cadmium tungsten vanadium nitride (Cd2WVN4) (P-6m2)
functional: DFT-LDA
magnetic moment: 0.04 μB per atom

MgPb3S3Se (R3m), +1.5% biaxial strain in the (0001) plane
functional: r²SCAN
median energy of the optical transitions: 3.600 eV
energy relative to the unstrained cell: 3.026 meV/atom
mean in-plane stress, positive in tension: 1.313 GPa

chalcopyrite AgAlTe2, +3% biaxial strain in the (100) plane
functional: HSE
volume: 31.5 Å³ per atom
observed: unstrained AgAlTe2 (I-42d): volume 29.31 Å³/atom (diffraction)

TlF (Cmcm)
functional: rev-vdW-DF2
computed smallest direct gap: 2.203 eV

Mg2Sc2Nb (I4/mmm)
functional: PET-MAD-S 1.6 (machine-learned potential)
bulk modulus: 54 GPa

Zn2RhAl3 (R-3m), at 10 GPa
functional: HSEsol
volume: 14.2 Å³ per atom

barium bismuth oxide (Ba2Bi2O5) (P21/c)
functional: GGA-PBEsol
volume: 18.4 Å³ per atom

HfSSe (P63mc)
functional: rev-vdW-DF2
hole mass (harmonic mean over directions): 0.303 m_e
shear modulus (Hill average): 22.14 GPa
Young's modulus (Hill average): 55.06 GPa
elastic constant C11: 128.2 GPa
elastic constant C12: 26.25 GPa

calcium cobalt silver silicide (CaCoAgSi2) (I-4m2)
functional: HSE
bulk modulus: 84 GPa

barium strontium scandium oxide (Ba2SrScO6) (Fm-3m), at 6 GPa
functional: r²SCAN
density of states within about 0.2 eV of the Fermi level: 1.408 states/eV per atom

rubidium palladium platinum oxide (Rb2PdPtO4) (P1)
functional: GGA-PBEsol
remark: doubtful: it relaxed to a cell whose proportions differ from the given one's by over 8%
density of states within about 0.4 eV of the Fermi level: 0.649 states/eV per atom
energy relative to the Amm2 order: -0.773 meV/atom

CuAgSn6 intermetallic (R-3)
functional: GGA-PBEsol
elastic constant C33: 66.13 GPa
elastic constant C44: 16.51 GPa
Poisson's ratio (Hill average): 0.390
longitudinal speed of sound in a polycrystal: 3.278 km/s
transverse speed of sound in a polycrystal: 1.390 km/s
elastic Debye temperature: 162.3 K